Simulation summary

(100)-oriented GeSc2Te4 surface (space group #119), 5.8 Å thick layer
functional: rSCAN
remark: doubtful: it includes the strain energy of another functional's geometry
surface energy: 0.19 J/m2

Fe3Co4 (space group #166), Ni_{Co} center (site 2 of 2), substitution level 1/16
functional: PBEsol
density of states within about 0.4 eV of the Fermi level: 0.894 states/eV per atom
spin polarisation near the Fermi level: -56.91 %
net spin moment of the cell: 58.13 μB
largest spin moment on one atom: 2.731 μB

Y3Sc2InN6 (space group #10)
functional: DD-RSH-CAM
theoretical widest gap near the Fermi level: 1.584 eV
theoretical gap between filled and empty levels: 1.584 eV

Cd8S5SeTe2 (space group #25), V_{Cd}× center (site 1 of 6), 32-atom supercell, referenced to the pure elements
functional: r²SCAN+D4
remark: doubtful: it includes the strain energy of another functional's geometry
defect formation energy: 3.21 eV

V4AgTe8 (space group #119), Vac_{Te}× center (4-fold site), 26-atom supercell
functional: r2SCAN
mean outward shift of the defect site's first shell of neighbours: 0.174 Å
largest shift of a host atom: 0.196 Å

Ga3AlP2Sb2 (space group #5), Te_{P} center, substitution level 1/8
functional: r²SCAN+D3(BJ)+SOC
remark: doubtful: it includes the strain energy of another functional's geometry
substitution energy: 1.34 eV

Sr2InGa3S8 (space group P222)
functional: DD-r²SCANH
onset of strong absorption (10 per μm): 5.067 eV
reflectance at 589 nm: 14.33 %
refractive index at 589 nm: 2.218
extinction coefficient at 589 nm: 0.000
refractive index at 193 nm: 2.850
extinction coefficient at 193 nm: 1.139

cesium nickel fluoride (space group #160)
functional: HSE06
theoretical widest gap near the Fermi level: 6.068 eV
theoretical gap between filled and empty levels: 6.068 eV
largest spin moment on one atom: 1.796 μB
measured: CsNiF3 (P63/mmc): ordered moment = 2.26 μB (for Ni, neutron diffraction)

cubic antiperovskite Ca3GeO (space group #221), Pb_{Ca} center, substitution level 1/21
functional: HSE06
lattice constant a: 4.732 Å
mean distance from the doped site to its 2 nearest neighbours: 2.549 Å
change in volume per atom: 0.952 %

(010)-oriented cadmium metastannate surface (space group #11), 6.5 Å thick layer
functional: SG4
electron affinity: 4.88 eV

(010)-oriented lithium monophosphide surface (space group #14), 4.9 Å thick layer
functional: LDA
electron affinity: 4.21 eV

antimony phosphide (space group #160)
functional: HSE06+D3(BJ)
theoretical band gap: 0.00 eV

Ag2TcI6 (space group #148), atomically thin sheet, 2L
functional: r²SCAN+rVV10
mean distance to the nearest neighbour: 2.759 Å
height between the outermost atoms: 9.289 Å
mean spacing of the layers: 6.164 Å

(010)-oriented niobium dioxide surface (space group #2), 8.6 Å thick layer
functional: optB88-vdW
density of states within about 0.2 eV of the Fermi level: 0.213 states/eV per atom

(110)-oriented Ir4Ni5 surface (space group #139), 11.0 Å thick layer
functional: vdW-DF2
remark: doubtful: it includes the strain energy of another functional's geometry
surface energy: 2.08 J/m2

Au4Cu5Zn, slab cut parallel to the (100) plane, ≈13-Å-thick layer with the outermost Au substituted by Hg, indices in the ordered crystal's lattice basis
functional: HSE06
work function: 4.17 eV

Ti4PtZn, slab cut parallel to the (101) plane, approx. thickness 9 Å, Nb instead of the outermost Ti
functional: HSE03
density of states within about 0.2 eV of the Fermi level: 0.749 states/eV per atom

HfNb2V3N6 (space group #156)
functional: HSE06
density of states within about 0.4 eV of the Fermi level: 0.207 states/eV per atom

Si8C2SnGe5 (space group #42)
functional: PET-MAD-S 1.6 (machine-learned potential)
shear modulus (Hill average): 55.50 GPa
Young's modulus (Hill average): 138.9 GPa
highest zone-centre vibration of the computed cell: 571.6 cm⁻¹
energy of mixing from Si4CGe3 and Si4CSn3 in the P-4m2 structure: 19.46 meV/atom
Poisson's ratio (Hill average): 0.252
Vickers hardness (empirical estimate): 8.381 GPa

CdZn2Te3 (space group #44)
functional: LDA
hole mass (harmonic mean over directions): 0.149 m_e

W3Se5S (space group #8)
functional: rev-vdW-DF2
hole mass (harmonic mean over directions): 0.869 m_e
shear modulus (Hill average): 35.98 GPa
Young's modulus (Hill average): 87.41 GPa
highest zone-centre vibration of the computed cell: 373.4 cm⁻¹
energy of mixing from WS2 and WSe2 in the R3m structure: 1.127 meV/atom
Poisson's ratio (Hill average): 0.215

Ru2BC3 (space group #42)
functional: r2SCAN
remark: doubtful: the cell and its end members may not have kept one structure
energy of mixing from RuB2 and RuC2 in the Pmmn structure: 86.33 meV/atom

Pt5SnP (space group #123), Ir_{Pt} center (11-fold site), substitution level 1/20
functional: HSE06
density of states within about 0.4 eV of the Fermi level: 0.245 states/eV per atom

(11-20)-oriented MgCd2Hg2Te5 surface (space group #160), 4.6 Å thick layer
functional: HSE06
mean distance to the nearest neighbour: 2.747 Å
distance between the film's outermost nuclei: 2.826 Å
shortest distance between two atoms: 2.720 Å

(10-11)-oriented Co2AgSn4 surface (space group #166), 7.1 Å thick layer
functional: HISS
density of states within about 0.2 eV of the Fermi level: 0.441 states/eV per atom

YScIr (space group P-62m), (10-10) surface, 6.1 Å film
functional: r²SCAN+SOC
work function: 3.04 eV

CuCNS (space group #186), Pb_{Cu} center, substitution level 1/8
functional: PBEsol
net spin moment of the cell: 1 μB
largest spin moment on one atom: 0.145 μB

In3Al2NP4 (space group Cm), neutral Li interstitial, 30-atom cell, from the pure elements
functional: OFR2
remark: doubtful: it includes the strain energy of another functional's geometry
defect formation energy: -0.11 eV

Ti2AlN (space group #194)
functional: optB88-vdW
density of states within about 0.4 eV of the Fermi level: 0.464 states/eV per atom

(100)-oriented PrCu2Sn2 surface (space group #129), 6.6 Å thick layer
functional: PBEsol+SOC
work function: 3.75 eV

La2Pt3GaSi4 (space group C222), Ba substituting for La, 1 in 6
functional: r²SCAN+D3(BJ)-ATM
density of states within about 0.4 eV of the Fermi level: 0.329 states/eV per atom

Ti2BN (space group #63), B_{N}× center, 32-atom supercell
functional: N12
density of states within about 0.4 eV of the Fermi level: 0.372 states/eV per atom